Simulation summary

| Formula | Symmetry | Method | Cell volume per atom [Å3/atom] | measured |
|---|---|---|---|---|
| cadmium manganese oxide CdMnO2 | R-3m, No. 166 | r2SCAN+U | 12.0 | - |
| MnAlO3(OH) | Pmn2_1, No. 31 | r2SCAN+U | 8.0 | - |
| HfTiO4 | I41/amd | DFT-r2SCAN | 12.1 | - |
| UON | P4_2/mmc, No. 131 | DFT-r2SCAN | 12.6 | - |
| intermetallic Y6NiZn2 | Immm, No. 71 | DFT-r2SCAN | 25.8 | - |
| CaFeO(BO3) | Ama2, No. 40 | DFT-r2SCAN | 11.2 | - |
| beryllium iron fluoride BeFeF4 | I4_1/amd, No. 141 | r2SCAN+U | 10.4 | - |
| UMoC | R-3m | DFT-r2SCAN | 14.5 | - |
| calcium gold silicide CaAuSi | P-6m2, No. 187 | DFT-r2SCAN | 21.3 | - |
| Fe2NiIrPt | Imm2 | DFT-r2SCAN | 13.1 | - |
| calcium tin oxide CaSnO3 | I4/mcm, No. 140 | DFT-HSE06 | 12.5 | CaSnO3 (Pm-3m): volume 10.97 Å³/atom (diffraction) |
| Na2TiIrO6 | P21/c | r2SCAN+U | 10.8 | - |
| BaTlAsP6 | P2_1/m, No. 11 | DFT-r2SCAN | 27.7 | - |
| rubidium manganese selenide Rb4MnSe3 | Cc, No. 9 | DFT-r2SCAN | 43.2 | - |
| LuMn5Te8 | P3m1 | r2SCAN+rVV10 | 26.7 | - |
| potassium magnesium zinc fluoride K2MgZnF6 | P4/mmm, No. 123 | DFT-HSE06 | 13.2 | - |
| barium nickel sulfide BaNiS2 | Cmcm, No. 63 | DFT-r2SCAN | 22.6 | BaNiS2 (P4/nmm): volume 21.82 Å³/atom (diffraction) |
| LuYMn4 | F-43m | DFT-r2SCAN | 19.6 | - |
| Rb2CrI4Br | I4mm, No. 107 | r2SCAN+U | 43.3 | - |
| intermetallic CaYCdIn | F-43m, No. 216 | DFT-r2SCAN | 26.9 | - |
| NaZn4Bi3 | R-3m | DFT-PBE | 27.6 | - |
| tetragonal FeCr2O4 | - | DFT-r2SCAN | 10.4 | FeCr2O4 (Fd-3m): volume 10.50 Å³/atom (diffraction) |
| palladium zirconium oxide PdZr2O5 | Cmmm, No. 65 | DFT-r2SCAN | 14.8 | - |
| intermetallic MgAu3 | I4/mmm, No. 139 | DFT-PBE | 17.8 | MgAu3 (Cmcm): volume 16.92 Å³/atom (diffraction) |